Q: What does r2SCAN+U give for monoclinic Mo1 O5 P1 in Cc?
A: The calculated direct band gap is 1.85 eV.

Q: What does HSE give for monoclinic Rb2 S4 Te1 in C2/m?
A: The calculated direct band gap is 2.46 eV and the calculated energy gap including spin-orbit interaction is 2.31 eV.

Task: estimate the r²SCAN result for monoclinic B2 C3 La2 in C2/m (non-spin-polarized).
Answer: calculated direct band gap 0.08 eV

Task: estimate the HSE result for rhombohedral B2 Fe1 O6 Tl1 in R-3.
Answer: calculated direct band gap 3.48 eV

Task: estimate the HSEsol result for SrZn2N2 in P-3m1.
Answer: calculated direct band gap 1.76 eV and theoretical density 6.28 g cm⁻³
In experiments on it, the band gap is 1.6 eV (powder).

Task: estimate the HSE result for monoclinic Ca1 Ge1 O5 Ti1 in C2/c.
Answer: calculated direct band gap 4.53 eV

Q: What does HSE give for delta′-SrSiO3 in P21/c?
A: The calculated direct band gap is 6.53 eV and the calculated energy gap including spin-orbit interaction is 6.51 eV.

Q: What does HSE give for MgGeAs2 in I-42d?
A: The calculated direct band gap is 1.57 eV.

Task: estimate the HSE result for monoclinic Ga2 Mn3 O8 in C2/m.
Answer: calculated direct band gap 3.07 eV and calculated energy gap including spin-orbit interaction 2.99 eV

Q: What does HSE give for orthorhombic Cs2 Na1 Sb1 in Cmcm?
A: The calculated direct band gap is 1.19 eV.

Task: estimate the HSE result for tetragonal O1 Sb2 Sr4 in I4/mmm.
Answer: calculated direct band gap 1.87 eV

Q: What does HSE give for brownmillerite Sr2In2O5 in Ima2?
A: The calculated direct band gap is 2.31 eV and the calculated energy gap including spin-orbit interaction is 2.31 eV.

Task: estimate the HSE result for hexagonal tungsten sulfoselenide in P-6m2.
Answer: calculated direct band gap 1.31 eV
Experimentally, WSeS (alloy, P63/mmc) has an optical gap of 1.77 eV (1 layer, micro-photoluminescence peak).

Q: What does r2SCAN0 give for monoclinic Ba1 Be1 F1 O4 P1 in Cc?
A: The calculated direct band gap is 9.68 eV, the theoretical density is 4.40 g cm⁻³ and the E_compound − E_competing phases is -17 meV per atom.
Measurements on Ba1 Be1 F1 O4 P1 (babefphite) find a density of 4.31 g/cm³.

Q: What does HSE give for cubic Mg3 Te4 Zn1 in P-43m?
A: The calculated direct band gap is 2.82 eV.

Q: What does HSE give for monoclinic Al1 B2 Bi1 O6 in C2?
A: The calculated direct band gap is 6.03 eV.

Q: What does HSE give for tetragonal Cl6 Cs2 Cu1 Mn1 in I4/mmm?
A: The calculated direct band gap is 1.71 eV.

Q: What does HSE give for alpha-selenium dioxide?
A: The calculated direct band gap is 5.34 eV.

Task: estimate the r2SCAN+U result for Ba2CuGe2O7 in P-421m.
Answer: calculated direct band gap 2.39 eV

Q: What does HSE give for Ag2Se in Pnma?
A: The calculated direct band gap is 0.36 eV and the calculated energy gap including spin-orbit interaction is 0.26 eV.
In the lab, Ag2Se (P212121) shows a band gap of 0.08 eV (293 K). In the lab, Ag2Se (phase not stated) shows a band gap of 0.15 eV (298 K, direct).

Task: estimate the HSE result for tetragonal Ag2 Cd1 Ge1 Te4 in I-4.
Answer: calculated direct band gap 0.82 eV

Q: What does HSE give for cubic Au1 Sb1 Sr2 in Fm-3m?
A: The calculated direct band gap is 1.01 eV and the calculated energy gap including spin-orbit interaction is 0.68 eV.

Task: estimate the HSE result for rhombohedral Ba2 Bi1 Lu1 O6 in R-3.
Answer: calculated direct band gap 3.52 eV

Task: estimate the HSE result for monoclinic Ag2 F4 Ni1 in P2_1/c.
Answer: calculated direct band gap 2.83 eV